{"compound": "AlN2V4Zn", "space_group": "P-6m2, #187", "method": "r2SCAN", "V/N [Å³ per atom]": 11.5}
{"compound": "CaPb2S3SrTe", "space_group": "Pm, #6", "method": "PET-OMat-S (machine-learned potential)", "V/N [Å³ per atom]": 29.1}
{"compound": "AsBaHZn", "space_group": "P3m1, #156", "method": "HSE06", "calculated bandgap energy [eV]": 1.84}
{"compound": "BaBi2Ca2", "space_group": "P-3m1, #164", "method": "HSE06", "calculated bandgap energy [eV]": 1.63}
{"compound": "La4PSbBi2", "space_group": "P2/m", "method": "PET-MAD-S 1.6 (machine-learned potential)", "V/N [Å³ per atom]": 33.9}
{"compound": "SSeTe2Zn4", "space_group": "I-42m, #121", "method": "MACE-MPA-0 (machine-learned potential)", "B0 [GPa]": 51}
{"compound": "As2S5SeSn3", "space_group": "P1, #1", "system": "-0.5% biaxial strain in the (010) plane", "method": "PBEsol", "E_strain [meV/atom]": 0.155, "half-trace of the in-plane stress tensor (compression negative) [GPa]": -0.201}
{"compound": "AlGaY2", "space_group": "P4/mmm, #123", "method": "HSE12s", "V/N [Å³ per atom]": 23.2}
{"compound": "AlCo2Sc2", "space_group": "Immm, #71", "method": "PBEsol", "Debye temperature from elastic constants [K]": 386.4}
{"compound": "MoSe4Zr", "space_group": "Pmmn, #59", "method": "r²SCAN+rVV10", "remark": "without LO-TO splitting", "ω_max(Γ) [cm⁻¹]": 292}
{"compound": "NiTaTi2", "space_group": "P4/mmm, #123", "method": "OFR2", "D(E) averaged from about 0.2 eV below to about 0.2 eV above EF [states/eV per atom]": 0.853, "average electron speed at the Fermi level [10⁵ m/s]": 2.567}
{"compound": "C3IN", "space_group": "P21/m, #11", "system": "at 6 GPa", "method": "LDA+SOC", "lowest zone-center optical phonon frequency (negative if imaginary) [cm⁻¹]": 64.39}
{"compound": "CaNNbO2", "space_group": "P4mm, #99", "method": "rSCAN", "remark": "doubtful", "directional harmonic mean hole mass ⟨1/mh*⟩⁻¹ [m₀]": 1.104}
{"compound": "Li2ZnGeTe4", "space_group": "I-4", "method": "PET-OMat-S (machine-learned potential)", "B0 [GPa]": 26}
{"compound": "Cu2PdTi", "space_group": "P4/mmm, #123", "method": "HISS", "D(E) averaged from about 0.4 eV below to about 0.4 eV above EF [states/eV per atom]": 0.313, "spin polarisation in the vicinity of the Fermi level [%]": 15.38, "largest local magnetic moment (spin contribution) [Bohr magnetons]": 1.420}
{"compound": "indium phosphide (InP)", "space_group": "P42/mnm, #136", "method": "BLYP", "V/N [Å³ per atom]": 29.5, "lab value": "InP (F-43m): volume 25.27 Å³/atom (diffraction)"}